DFT results

According to LDA, Co3Ge2 in No. 187 ([0001] axis strained uniaxially by +1.5%) has a magnetic moment of 0.3 μB per atom.

Experiment gives CuInS1.5Se0.5 (alloy, I-42d) a band gap of 1.3 eV (film, spray pyrolysis). At the r2SCANh+D4 level, Cu2In2S3Se in C2 (+1% uniaxial strain along [010], other dimensions held) shows a calculated smallest direct gap of 0.898 eV.

According to GLLB-SC, WSTe in No. 6 has a calculated smallest direct gap of 0.984 eV.

At the r2SCAN+rVV10 level, ordered Mg0.6Zn0.4O in No. 166 (at 8 GPa) shows an electron effective mass of 0.38 electron masses.

At the PET-MAD-S 1.6 (machine-learned potential) level, Ti2CO2 in No. 119 shows a volume of 13 Å³ per atom.

At the SevenNet-0 (machine-learned potential) level, Na2YAuCl6 in Fm-3m shows a formation energy of -1.5 eV per atom.

As measured, unstrained LaMnSi2 (Cmcm) has a saturation moment per atom of 0.45 μB (powder, 4.2 K, magnetisation extrapolated to infinite field). According to RPBE, LaMnSi2 in No. 63 (ε_biax = +1.2% in the (100) plane) has a magnetic moment of 0.5 μB per atom.

According to PET-OMAD-S (machine-learned potential), ordered Zr0.5Ti0.5Si in No. 26 ([001] axis strained uniaxially by -0.5%) has an energy relative to the unstrained cell of 0.183 meV/atom and a uniaxial stress, positive in tension of -0.771 GPa.